compound & space group & method & remark & cell volume per atom [Å³ per atom] & expt. \\
\hline
Ir3Ni & No. 123 & r2SCAN & - & 13.3 & - \\
cesium calcium tribromide & No. 63 & HSE06 & - & 37.1 & - \\
SeTe2 & No. 186 & rVV10 & - & 31.4 & - \\
NbS2Se2Sn & No. 12 & r2SCAN+rVV10 & - & 22.5 & - \\
Co3FePt & No. 11 & PBEsol & - & 11.6 & - \\
ordered Mg0.25Zn0.75S0.25Se0.75 & No. 8 & r2SCAN & - & 22.8 & - \\
RbICl & P-1 & r2SCAN & - & 41.4 & - \\
Ag2Co6CuIrAl6 & I4mm & SevenNet-l3i5 (machine-learned potential) & doubtful: it relaxed to a cell whose proportions differ from the given one's by over 8% & 13.6 & - \\
Zr4CuNi & I422 & MACE-MPA-0 (machine-learned potential) & - & 19.0 & - \\
Br6GePb2 & No. 162 & r2SCAN+rVV10 & - & 33.3 & - \\
ordered K2SiAs0.5P1.5 & No. 8 & vdW-DF3-opt1 & - & 26.8 & - \\
IrMo6Nb8Ru & No. 69 & PET-OMAD-S (machine-learned potential) & - & 16.1 & - \\
AgEuFSe & No. 129 & SevenNet-l3i5 (machine-learned potential) & - & 20.3 & volume = 19.89 Å³/atom (293 K, diffraction) \\
MgCdSSe & P4/mmm & r2SCAN & - & 20.6 & - \\
zinc diselenide & No. 225 & mBEEF & - & 21.1 & - \\
SiGe & Cm & r2SCAN & - & 21.3 & - \\
barium nickel trioxide & No. 186 & MACE-MPA-0 (machine-learned potential) & - & 13.7 & volume = 13.20 Å³/atom (diffraction) \\
Co5Ni3Ti6Zn2 & No. 6 & PBEsol & - & 12.4 & - \\
MoPt & P4/mmm & r2SCAN & - & 15.1 & - \\
Cu2Ag2Al3 & P1 & PET-MAD-S 1.6 (machine-learned potential) & - & 14.8 & - \\
AgCuNi2Ru2 & No. 6 & PBEsol & - & 12.8 & - \\
IrPZr & No. 62 & PET-OMat-S (machine-learned potential) & - & 15.6 & - \\
Cu2Hf4LaN8Y & No. 38 & HSE06 & - & 12.3 & - \\
ordered Bi2Mo0.5W0.5O6 & No. 8 & PBEsol & - & 13.7 & - \\
AlLa12Lu2O4Y & No. 25 & r2SCAN & - & 27.2 & - \\
InSSb3Te5 & No. 8 & r2SCAN+D3(BJ) & - & 31.2 & - \\
CoFeMnTi & No. 216 & r2SCAN & doubtful & 12.5 & - \\
Co2MgZr & No. 225 & PET-OMat-S (machine-learned potential) & - & 14.6 & - \\
bismuth vanadium tetraoxide & No. 5 & MACE-MPA-0 (machine-learned potential) & - & 16.5 & BiVO4 (Pbcn): volume = 13.44 Å³/atom (diffraction) \\
chromium tetraphosphide & No. 15 & MS0 & - & 14.9 & - \\
Ca2O10PbTi3 & No. 2 & MACE-MPA-0+D3(BJ) (machine-learned potential) & - & 13.2 & - \\
LaLu5N6 & No. 12 & PBEsol & - & 13.9 & - \\